Simulation summary

Compound & Space group & measured & Theory & Volume [Å³ per atom] \\
\hline
Na2O & Fm-3m & volume = 14.25 Å³/atom (diffraction) & r²SCAN+rVV10 & 14 \\
CaAl2Si2O7(OH)2·H2O & Cmcm & volume = 8.89 Å³/atom (296 K, diffraction) & RPBE & 9 \\
Hf5Sn3 & P63/mcm, no. 193 & volume = 22.19 Å³/atom (diffraction) & vdW-DF-cx & 21 \\
YbAl2 & Fd-3m & - & LDA & 19 \\